- CuIrGeS4 (Imma), v(Ge)× center, 28-atom cell, from the pure elements: SOGGA11 E_f 3.92 eV
- Ti4CuAg11 (Pm-3m): EAM (force field) mean atomic volume 17.4 Å^3/atom
- Hf5Cu3 (P4/mmm), N(i)× center, 32-atom cell: r²SCAN+SOC average DOS within approximately ±0.4 eV of the Fermi level 0.726 states/eV per atom
- Hf5Ru4In (P4/mmm): r²SCAN+SOC (remark: doubtful: it includes the strain energy of another functional's geometry) ΔEf -0.71 eV atom⁻¹
- Zr3TiRh4 (P4/mmm), Na(Zr) center (12-fold site), 1 in 12: GGA-PBEsol average DOS within approximately ±0.4 eV of the Fermi level 0.912 states/eV per atom
- CoPt3 (Pmmm), Zn substituting for Pt (next to 4 Co and 8 Pt), 16.7% Zn: GGA-PBEsol average DOS within approximately ±0.4 eV of the Fermi level 1.049 states/eV per atom, spin polarization around the Fermi energy -40.07 %, net spin magnetisation per cell 4.852 μB, highest spin moment of any atom 1.868 μB
- Cs2SnBr4I2 (I4/mmm): HSE06 hybrid DFT theoretical minimum vertical band gap 1.941 eV; vs experiment: Cs2SnBr4I2 (alloy, Fm-3m): optical gap 1.63 eV (film, UV-vis-NIR absorption edge)
- scheelite-type scandium orthovanadate, Pd(V) center, 1 in 4: GAM net spin magnetisation per cell 0.999 μB, highest spin moment of any atom 0.228 μB
- La3Ti2N6, (101) thin film, about 8 Å thick (on the ordered crystal's own axes): GGA-PBEsol average DOS within approximately ±0.2 eV of the Fermi level 0.318 states/eV per atom
- Hf5In (P-62m), (10-10) facet, 14.1 Å film: GGA-PBEsol average DOS within approximately ±0.2 eV of the Fermi level 1.137 states/eV per atom
- potassium hexachlorotechnetate(IV), (111) thin film, about 11 Å thick: DFT-LDA average DOS within approximately ±0.2 eV of the Fermi level 1.282 states/eV per atom
- SrHfO3 (Cmcm), Er substituting for Sr (8-fold site), 25% Er: r2SCAN meta-GGA (remark: doubtful) theoretical largest gap near EF 1.288 eV; vs experiment: undoped SrHfO3 (cubic perovskite, Pm-3m): band gap 6.1 eV
- BaTa2O6 (C2/m): HSE06 hybrid DFT ΔEf -3.07 eV atom⁻¹
- sodium lanthanum titanate (R3), Ti(La)× center, 40-atom cell: PBEsol+SOC net spin magnetisation per cell 0.993 μB, highest spin moment of any atom 0.522 μB, largest magnitude of the atomic orbital moment μL 0.001 μB
- CuAgAl2S2Te2 (P1): GAM Debye characteristic temperature from elastic data 250.4 K
- WMoS3Se (P-1): r²SCAN+rVV10 theoretical largest gap near EF 0.926 eV, theoretical energy gap between occupied and unoccupied states 0.926 eV